First-principles data

1. KMnO4 (R-3m): DFT (r2SCAN) cell volume per atom 17.9 Å³ per atom [experiment: KMnO4 (Pnma): volume = 16.20 Å³/atom (diffraction)]
2. lithium cadmium tungsten fluoride LiCdWF8 (I-4): r²SCAN+U max. atomic moment 0.50 Bohr magnetons, energy of the lowest non-ferromagnetic order relative to the ferromagnetic state 0.0 meV per magnetic atom
3. CsAlI4 (Pnma): r²SCAN+rVV10 magnetic moment 0.00 μB per atom
4. AgPb2SbTe4 (P4/mmm): hybrid DFT (HSE06) computed Eg 0.00 eV
5. rubidium zirconium nitride RbZr2N3 (I4/mmm): PBEsol, harmonic lowest non-acoustic phonon frequency at Γ using the PBEsol functional (negative values denote imaginary modes) 116 cm⁻¹, highest zone-centre vibrational frequency in PBEsol neglecting LO–TO splitting 752 cm⁻¹, PBEsol frequency of the softest cell-doubling mode (negative values denote imaginary modes) 77 cm⁻¹, most negative imaginary-mode wavenumber calculated with the PBEsol functional (0 if none) 0 cm⁻¹, ω_max (PBEsol phonons) 903 cm⁻¹, average phonon wavenumber in GGA-PBEsol 323 cm⁻¹
6. Sr3CaSiI4 (C2/m): r²SCAN+rVV10 cell volume per atom 39.8 Å³ per atom
7. EuCuSi (P63/mmc): DFT (r2SCAN) computed Eg 0.00 eV
8. lithium nickel oxide Li8Ni19O27 (R3m): r²SCAN+U ρ_calc 5.63 g/cc, energy relative to competing phases 72 meV atom⁻¹, electronic density of states at the Fermi level N(EF) 0.32 per eV per atom